First-principles data

When Sr6S5Se [C2/m, No. 12] is calculated with HSE06, the calculated E_gap is 3.37 eV.
When Zn2AgCuRb2Se4 [C2/m, No. 12] (-2.4% axial strain in the [100] direction) is calculated with PBEsol (remark: without LO-TO splitting), the highest phonon wavenumber at q = 0 (without LO–TO splitting) is 315 cm⁻¹.
When β-CuCNS [P6_3mc, No. 186] ((10-10) biaxial strain, ε = +0.5%) is calculated with r2SCAN, the low-frequency dielectric constant is 5.3.
When LuTlSSe [P-6m2] is calculated with LDA, the cell volume per atom is 24.3 Å³ per atom.
We ran r2SCAN+D3(BJ) on LaSrNO [R3m, No. 160] and found that its low-frequency dielectric constant is 37.4.
When SrCaPt2Ge2Si4 [Amm2] is calculated with HSE06, the formation energy is -0.66 eV per atom.
We ran SCAN on ordered In0.5Al0.5P0.25Sb0.75 [P3m1, No. 156] and found that its DOS within ~0.2 eV of EF is 0.045 states/eV per atom.
When ordered AgAlTe0.5Se1.5 [Pm, No. 6] is calculated with MS1, the cell volume per atom is 26.6 Å³ per atom.
We ran AM05 on anatase TiO2 [I41/amd] and found that its cell volume per atom is 11.4 Å³ per atom. In the lab, it shows a volume of 11.36 Å³/atom (diffraction).
We ran MACE-MPA-0 (machine-learned potential) on SnNi3N [Pm-3m, No. 221] ((111) biaxial strain, ε = -1.5%) and found that its lowest q = 0 optical phonon frequency ν_opt (minus sign if imaginary) is -29.15 cm⁻¹.
When ordered Na1.5Li0.5BeS2 [Cm, No. 8] is calculated with r2SCAN, the ⟨ε∞⟩ is 3.829 and the mean long-wavelength refractive index is 1.957.
We ran HSE06+D3(BJ) on CuNCO [Cmcm, No. 63] and found that its electron effective mass is 0.60 mₑ.